Calculated properties

compound, symmetry, system, expt., method, result
RuNiAl2, Cmmm, under uniaxial strain of +1% in the [100] direction, -, PBEsol, lattice constant a 5.795 Å; lattice constant b 11.53 Å; lattice constant c 3.015 Å; density 7.046 g/cm³; mean distance to the nearest neighbour 2.512 Å; shortest distance from Ni to its first shell of neighbours 2.511 Å
SrMn3Ni6P5, P6_3/mmc, -, -, PBE, lattice constant a 6.823 Å; lattice constant c 9.773 Å
ordered In0.5Ga0.5N, P3m1, -0.75% equibiaxial strain in (0001), -, LDA, lattice constant a 3.299 Å; lattice constant c 5.485 Å; density 6.826 g/cm³; mean distance to the nearest neighbour 1.971 Å; shortest distance from In to its first shell of neighbours 2.081 Å; longest distance from In to its first shell of neighbours 2.149 Å
ordered Sn0.125Si0.375Ge0.5, P3m1, -, -, PBEsol, lattice constant a 4.011 Å; lattice constant c 13.20 Å; density 4.456 g/cm³; mean distance to the nearest neighbour 2.428 Å; shortest distance from Sn to its first shell of neighbours 2.519 Å; longest distance from Sn to its first shell of neighbours 2.583 Å
TiSi2O6, C2, +1.5% biaxial strain in the (001) plane, -, PBE, lattice constant a 9.615 Å; lattice constant b 5.128 Å; lattice constant c 5.732 Å; density 2.351 g/cm³; mean distance to the nearest neighbour 1.653 Å; shortest distance from Ti to its first shell of neighbours 1.815 Å
TiTa2Nb2Ru5, P4/mmm, +1.5% biaxial strain in the (001) plane, -, r2SCAN, lattice constant a 3.109 Å; lattice constant c 16.30 Å; density 11.60 g/cm³; mean distance to the nearest neighbour 2.701 Å; shortest distance from Ru to its first shell of neighbours 2.674 Å; longest distance from Ru to its first shell of neighbours 3.153 Å
CaMg9Co2, P6/mmm, -, -, PBEsol, lattice constant a 8.776 Å; lattice constant c 3.949 Å; density 2.374 g/cm³; mean distance to the nearest neighbour 2.714 Å
SrCaTi2O6, P4/mmm, -, -, PBEsol, lattice constant a 3.868 Å; lattice constant c 7.733 Å; density 4.583 g/cm³; mean distance to the nearest neighbour 2.087 Å
Zr2P2ClBr, -, nanosheet, -, PBEsol, lattice constant a 3.798 Å; mean distance to the nearest neighbour 2.634 Å; height between the outermost atoms 7.395 Å; shortest distance from Br to its first shell of neighbours 2.854 Å; longest distance from Br to its first shell of neighbours 2.854 Å
YLaCl6, P-6, +2% biaxial strain in the (0001) plane, -, r2SCAN, lattice constant a 7.612 Å; lattice constant c 4.122 Å; density 3.536 g/cm³; mean distance to the nearest neighbour 2.855 Å; shortest distance from Cl to its first shell of neighbours 2.811 Å; longest distance from Cl to its first shell of neighbours 3.479 Å
Sr3P4, Fdd2, under uniaxial strain of +4.5% in the [001] direction, "Sr3P4 (Fdd2): a = 14.3, b = 17.372, c = 5.839 Å (diffraction, on the paper's own axes)", PBEsol, lattice constant a 14.06 Å; lattice constant b 16.99 Å; lattice constant c 6.054 Å; density 3.553 g/cm³; mean distance to the nearest neighbour 2.576 Å; shortest distance from P to its first shell of neighbours 2.237 Å
V3RuCo2Si3, Imm2, +2.4% equibiaxial strain in (001), -, PBEsol, lattice constant a 3.957 Å; lattice constant b 12.20 Å; lattice constant c 5.295 Å; density 5.922 g/cm³; mean distance to the nearest neighbour 2.356 Å; shortest distance from Ru to its first shell of neighbours 2.330 Å
W2AuAl5, P4/mmm, at 10 GPa, -, PBE, lattice constant a 3.823 Å; lattice constant c 8.105 Å; density 9.809 g/cm³; mean distance to the nearest neighbour 2.703 Å; shortest distance from Al to its first shell of neighbours 2.703 Å; longest distance from Al to its first shell of neighbours 2.808 Å
TaPtS4, P2/m, -, -, r2SCAN+D3(BJ), lattice constant a 5.659 Å; lattice constant b 3.511 Å; lattice constant c 6.001 Å; density 7.024 g/cm³; mean distance to the nearest neighbour 2.422 Å; β of the conventional cell 90.28 °
Ti3BC2, I4/mmm, at p = 16 GPa, -, PBE, lattice constant a 3.045 Å; lattice constant c 12.87 Å; density 4.966 g/cm³; mean distance to the nearest neighbour 2.112 Å
LiAlW2O8, P2, -, -, PBE, lattice constant a 4.588 Å; lattice constant b 5.655 Å; lattice constant c 4.899 Å; density 6.920 g/cm³; mean distance to the nearest neighbour 1.874 Å; β of the conventional cell 90.26 °
Rb, Im-3m, -, "a = 5.7 Å (bcc, A2, 273 K), density = 1.532 g/cm³ (at STP)", PBE, lattice constant a 5.670 Å; density 1.557 g/cm³; mean distance to the nearest neighbour 4.911 Å
SnSi5Ge6, P3m1, -, -, PBE, lattice constant a 4.026 Å; lattice constant c 19.78 Å; density 4.156 g/cm³; mean distance to the nearest neighbour 2.437 Å
ordered Hf0.2Zr0.8N, Immm, at p = 4 GPa, -, PBE, lattice constant a 3.225 Å; lattice constant b 4.564 Å; lattice constant c 16.17 Å; density 8.560 g/cm³; mean distance to the nearest neighbour 2.272 Å; mean distance from the Zr site to its 6 nearest neighbours 2.289 Å
LiCuIn2Te4, I-4, +3% equibiaxial strain in (001), -, PBEsol, lattice constant a 6.441 Å; lattice constant c 12.15 Å; density 5.338 g/cm³; mean distance to the nearest neighbour 2.660 Å; shortest distance from Te to its first shell of neighbours 2.580 Å; longest distance from Te to its first shell of neighbours 2.835 Å
Hg2ZnTe3, C2, -1% equibiaxial strain in (100), -, PBEsol, lattice constant a 7.499 Å; lattice constant b 4.526 Å; lattice constant c 9.940 Å; density 8.367 g/cm³; mean distance to the nearest neighbour 2.680 Å; shortest distance from Te to its first shell of neighbours 2.635 Å
ZnAl2Se4, I-4, -1% uniaxial strain along [001], "unstrained ZnAl2Se4 (I-4): density = 4.37 g/cm³ (direct experimental density, not x-ray); unstrained ZnAl2Se4 (defect chalcopyrite, I-4): a = 5.49, c = 10.8 Å (298 K)", PBE, lattice constant a 5.647 Å; lattice constant c 10.87 Å; density 4.169 g/cm³; mean distance to the nearest neighbour 2.432 Å; shortest distance from Al to its first shell of neighbours 2.420 Å; longest distance from Al to its first shell of neighbours 2.426 Å
Sr3NiSi2O8, C2/c, -, -, PBE+U, lattice constant a 9.530 Å; lattice constant b 5.499 Å; lattice constant c 14.03 Å; β of the conventional cell 90.70 °
ordered Hf0.5Zr0.5O2, Pc, +2% equibiaxial strain in (100), -, LDA, lattice constant a 4.985 Å; lattice constant b 5.262 Å; lattice constant c 5.325 Å; density 8.046 g/cm³; mean distance to the nearest neighbour 2.071 Å; shortest distance from O to its first shell of neighbours 2.031 Å